DFT results

Ti₆O in P3̄1m, trigonal, -2.4% biaxial strain in the (11-20) plane; PBEsol; average volume per atom: 14.4 Å3/atom [experiment: unstrained Ti6O (P-31m): volume 15.43 Å³/atom (diffraction)]
Ru₃Ge in P6₃/mmc, hexagonal; HSE06; average volume per atom: 13.5 Å3/atom
HfO₂ (hafnium dioxide) in P4₂/nmc, tetragonal, +1.6% uniaxial strain along [110]; PBEsol; average volume per atom: 10.9 Å3/atom [experiment: unstrained HfO2 (P21/c): volume 11.53 Å³/atom (diffraction)]
SnSi4 in I-4m2, +2% biaxial strain in the (001) plane; r2SCAN; average volume per atom: 23.3 Å3/atom